Simulation summary

trigonal YOF by PET-OMat-S+D3(BJ) (machine-learned potential) -> V/N 13.1 Å³ per atom; vs experiment: volume = 13.10 Å³/atom (diffraction)
Mo$_3$Ta$_2$V$_2$ (C2/m) by PET-MAD-S 1.6 (machine-learned potential) -> V/N 15.8 Å³ per atom
Cd$_7$S$_5$SeTe (R3m) by DFT-PBEsol -> V/N 21.1 Å³ per atom
tetrabasic lead sulfate (Pb$_5$SO$_8$), biaxial ε$_∥$ = +1%, (001) plane by DFT-r2SCAN -> V/N 18.2 Å³ per atom; vs experiment: unstrained Pb5SO8 (P21/c): volume = 17.52 Å³/atom (diffraction)